First-principles data

DFT-PBE run on Ru, (0001) slab, 4.3 Å thick film finished: WF = 5.00 eV [experiment: work function = 5.4 eV ((0001) face)]
DFT-PBEsol run on NiMo (P4/mmm), (110) slab, 7.4 Å thick film finished: WF = 4.40 eV
vdW-DF-cx run on NiCo2Si6 (Immm), (100) slab, 5.7 Å thick film finished: WF = 4.81 eV
PBE+D3(BJ) run on Zr2S2SeTe (Pm), sheet, 1 layer finished: WF = 4.94 eV
DFT-PBEsol run on L10 FeNi, (101) slab, 12.1 Å thick film finished: WF = 5.04 eV
DFT (LDA) run on RuNiGe2 (P21), (100) surface, 14.1 Å film finished: WF = 4.68 eV
WC run on AgAl (P-6m2), (11-20) surface, 10.2 Å film finished: WF = 4.10 eV
PBE+D3(BJ) run on CuO (P42/mmc), (101) surface, 7.6 Å film finished: WF = 5.38 eV [experiment: CuO (C2/c): work function = 5.34 eV (photoemission)]
DFT-PBE run on InAu3 (Pmmn), (100) slab, 9.4 Å thick film finished: WF = 4.80 eV
DFT (LDA) run on B20 MnSi (P213), (001) slab, 6.7 Å thick film finished: WF = 4.63 eV
PBE+D3(BJ) run on VSnS4 (C2/m), sheet, 2 layers finished: WF = 5.96 eV
r²SCAN+D4 run on delafossite CuLaO2, (10-10) slab, 7.8 Å thick film finished: WF = 3.74 eV
DFT-PBE run on ordered Ga0.5Al0.5Sb (R3m), (11-20) slab, 6.5 Å thick film (remark: doubtful) finished: WF = 4.58 eV
DFT-PBE run on Hf3C2N (C2/m), (100) slab, 13.7 Å thick film finished: WF = 2.76 eV
revPBE run on SnIn2, (001) surface slab, approximately 7 Å in thickness, {110}-oriented in the parent tetragonal frame, cadmium in place of the outermost indium finished: WF = 4.01 eV
DFT-PBEsol run on Al5Mo (P6322), (10-10) slab, 12.7 Å thick film finished: WF = 4.12 eV
DFT-PBE run on IrPtSi2 (Pmn21), (100) surface, 7.1 Å film finished: WF = 4.94 eV
PBE+D3(BJ) run on SnGeBi4Se4Te4, neutral Sn-on-Bi antisite (site 2 of 4) in a sheet, 28-atom cell (remark: doubtful) finished: WF = 5.09 eV
DFT-PBE run on B2S2Te, v(Te) (q = 0) in a sheet, 35 atoms/cell (remark: doubtful) finished: WF = 3.65 eV
PBE+D3(BJ) run on As4P3I3 (Cm), 2D slab, 4L (remark: doubtful) finished: WF = 4.76 eV
DFT-PBE run on Au2Ti (I4/mmm), (001) slab, 16.9 Å thick film (remark: doubtful) finished: WF = 4.85 eV
DFT-PBE run on PbSiGe2 (Pmn21), (010) surface, 8.5 Å film finished: WF = 3.95 eV
DFT-PBE run on BiSbTe3, Cd(Bi) in a sheet, substitution level 1/4 (remark: doubtful) finished: WF = 5.18 eV
PBE+rVV10L run on AlMnGe, (100) surface slab, t ≈ 10 Å, outermost Mn atoms replaced with Fe finished: WF = 4.57 eV
DFT (LDA) run on PdPtSi2 (Pmc21), (010) slab, 17.8 Å thick film finished: WF = 5.03 eV
DFT-PBE run on Si4C3Ge (Cm), (010) slab, 4.8 Å thick film finished: WF = 4.96 eV
DFT-PBEsol run on full-Heusler InCo2Fe, (110) slab, 6.2 Å thick film finished: WF = 4.63 eV
RPBE run on ZrSe2, P(Se) in a sheet, 12.5% P-doped finished: WF = 5.78 eV
LAK run on SnGeSb4Se8, As substituting for Se (site 4 of 8) in a sheet, 12.5% As (remark: doubtful) finished: WF = 5.40 eV
DFT-PBE run on HfCo2Si2 (I4/mmm), (100) slab, 5.5 Å thick film finished: WF = 4.50 eV
DFT (LDA) run on CuLi2O2 (Immm), (010) slab, 5.4 Å thick film finished: WF = 3.63 eV
DFT-PBE run on 2H-CoAgO2 (P63/mmc), (11-20) slab, 4.3 Å thick film finished: WF = 4.61 eV